First-principles data

Task: estimate the GGA-PBE result for HgPd₃C in Pm3̄m.
Answer: cell volume per atom 15 Å3/atom

Task: estimate the PBE+D3(BJ) result for ordered K₀.₂₅Li₁.₇₅O in P4̄3m.
Answer: cell volume per atom 10 Å3/atom

Task: estimate the GGA-PBEsol result for Sr2PbSnO6 in Fm-3m.
Answer: cell volume per atom 14 Å3/atom

Task: estimate the GGA-PBE result for HfSi2N4 in I-42d.
Answer: cell volume per atom 11 Å3/atom

Task: estimate the GGA-PBE result for Ga₃BP₄ in R3m.
Answer: cell volume per atom 19 Å3/atom

Q: What does GGA-PBEsol give for SnSiGeO₆ in P1 (+2.4% (010) biaxial strain)?
A: The cell volume per atom is 15 Å3/atom.

Task: estimate the r²SCAN result for ordered Cs₀.₅Li₀.₅CuBr₃ in I4̄m2 (at 1.5 GPa).
Answer: cell volume per atom 27 Å3/atom

Q: What does PET-OMat-S (machine-learned potential) give for CoFe₃B₄ in Pm?
A: The cell volume per atom is 8 Å3/atom.

Q: What does r²SCAN give for C16 NiZr₂ in I4/mcm?
A: The cell volume per atom is 18 Å3/atom.
Experimentally, it has a volume of 18.32 Å³/atom (diffraction).

Task: estimate the revPBE+D3(BJ) result for Ge₂N₂O in Cmc2₁.
Answer: cell volume per atom 14 Å3/atom
When Ge2N2O (Cmc21) is measured, the volume is 13.68 Å³/atom (diffraction).

Task: estimate the GFN1-xTB (tight binding) result for CdPb₃Se₂Te₂ in R3m.
Answer: cell volume per atom 28 Å3/atom

Task: estimate the GGA-PBEsol result for ordered Mg₀.₅Cd₀.₅Te in I4̄2d.
Answer: cell volume per atom 34 Å3/atom